Computed values

Q: What does PBEsol give for Y2RuSi (P4/mmm) (lattice parameters set to Y2RuAl values)?
A: The electrical resistivity at 300 K is 18.5 μΩ·cm.

Task: estimate the r²SCAN result for V2In (I4/mmm) (-3% biaxial strain in (001), no Poisson relaxation).
Answer: mean density of states in a window of roughly ±0.2 eV centred on E_F 0.591 states/eV per atom, average Fermi velocity 4.020 10⁵ m/s and mean biaxial stress (tension positive) -12.62 GPa

Task: estimate the rVV10 result for ordered Mg0.5Cd0.5O (R3m) (+1.2% (0001) biaxial strain).
Answer: strain energy E_s 1.979 meV/atom and mean biaxial stress (tension positive) 1.893 GPa

Task: estimate the r²SCAN result for La3YB4S12 (Pm).
Answer: mean atomic volume 23.6 A^3/atom

Q: What does PBEsol give for NbNiCu2 (P4mm)?
A: The frequency of the lowest Γ-point optical mode (negative values denote imaginary frequencies) is 148.1 1/cm.

Task: estimate the PBEsol result for Zr4SiC2Sb (P-6m2).
Answer: frequency of the lowest Γ-point optical mode (negative values denote imaginary frequencies) 81.27 1/cm

Task: estimate the r²SCAN result for TiV2CN2 (P3m1) (lattice parameters set to TiW2CN2 values).
Answer: net magnetization 0.30 μB/atom

Task: estimate the DD-RSH-CAM result for Ca6HfSe2S6 (Fm-3m).
Answer: calculated band gap 3.95 eV

Q: What does PBEsol give for In2Al2NP3 (Amm2) (lattice parameters set to In2Al2NAs3 values) (remark: without LO-TO splitting)?
A: The highest phonon wavenumber at q = 0 (without LO–TO splitting) is 531 1/cm.

Q: What does mBEEF give for Ti2Nb3N5 (P-6m2) (remark: doubtful)?
A: The ΔH_f is -1.34 eV per atom.

Q: What does PBEsol give for VRh (P4/mmm)?
A: The ΔH_f is -0.37 eV per atom.

In experiments on AlAs (phase not stated), the band gap is 2.23 eV (4 K, indirect).
Q: What does HSE06 give for AlAs (Pa-3)?
A: The calculated band gap is 1.02 eV.

Task: estimate the BLYP result for Mg4PtCu (I422).
Answer: ΔH_f -0.53 eV per atom

In the lab, Rb2WCl6 (Fm-3m) shows a volume of 27.42 Å³/atom (293 K, diffraction).
Task: estimate the PBEsol result for vacancy-ordered double perovskite Rb2WCl6 (Fm-3m).
Answer: mean atomic volume 26.5 A^3/atom

Task: estimate the r2SCAN+D3(BJ) result for H2InCl5 (P1).
Answer: mean atomic volume 24.0 A^3/atom

As measured, GaSe (P63/mmc) has a volume of 24.13 Å³/atom (diffraction).
Task: estimate the r²SCAN result for GaSe (Fm-3m).
Answer: mean atomic volume 20.5 A^3/atom